HSE gives MgCN₂ (R3̄m, #166) (-1% [0001] uniaxial strain) an average strain perpendicular to the loading direction of 0.317 %.

r2SCAN+rVV10 gives Ag₂Ga₂S₃Se (C2, #5) a calculated electronic band gap of 1.30 eV.

r²SCAN gives FeCu₂Zn₄ (I4/mmm, #139) a lowest ω_opt(Γ) (< 0 if imaginary) of 73.26 cm⁻¹.

r²SCAN gives TiMoGe (Pmm2, #25) a formation energy from the elements of -0.44 eV atom⁻¹.

TASK gives Zn₄PbGeO₈ (F4̄3m, #216) a calculated electronic band gap of 1.10 eV.

LDA gives LaYGaGe (Amm2) a volume per atom of 23.9 Å3/atom.

HSE06+D3(BJ) gives HfSSe (P3m1, #156) (external pressure of 0.5 GPa) a calculated minimum vertical band gap of 1.768 eV.

HSE gives BeSiAs₂ (Pna2₁, #33) a calculated electronic band gap of 1.53 eV.

Measurements on FePt (P4/mmm) find a volume of 13.80 Å³/atom (diffraction). BEEF-vdW gives FePt (Fddd, #70) a volume per atom of 14.3 Å3/atom.

PET-OMat-S (machine-learned potential) gives K₂Al₂P₂S (C2/m, #12) a formation energy from the elements of -0.81 eV atom⁻¹.

r²SCAN gives Rb₂SeCl₆ (Fm3̄m, #225) (constrained to the Rb₂SnCl₆ lattice) a calculated minimum vertical band gap of 2.935 eV.

BLYP predicts that A15 V₃Au (Pm3̄n, #223) ((110) in-plane biaxial strain of +1.6%) has a lowest ω_opt(Γ) (< 0 if imaginary) of 59.78 cm⁻¹.

GGA-PBEsol predicts that HgGa2Se2Te2 (C2) has a calculated electronic band gap of 0.61 eV.

GGA-PBEsol gives TaCuGe2 (P4/mmm) a density of states within about 0.2 eV of the Fermi energy of 0.510 states/eV per atom, a mean Fermi speed of 5.663 10⁵ m/s, a G_Hill of 25.15 GPa, an isotropic Young's modulus in the Voigt–Reuss–Hill (VRH) scheme of 71.51 GPa, a C11 of 158.6 GPa and a C12 of 157.0 GPa.

PBEsol+DMFT predicts that Hf₄CoAg (P4/mmm, #123) has a largest paramagnetic-state d-shell local moment at long times of 0.535 Bohr magnetons, a largest instantaneous d-shell magnetic moment of 1.508 Bohr magnetons and a quasiparticle mass enhancement 1/Z of 1.505.

DD-r2SCANH gives ordered Mg₀.₄Cd₀.₆S (R3m, #160) (external pressure of 0.5 GPa) a calculated minimum vertical band gap of 3.443 eV.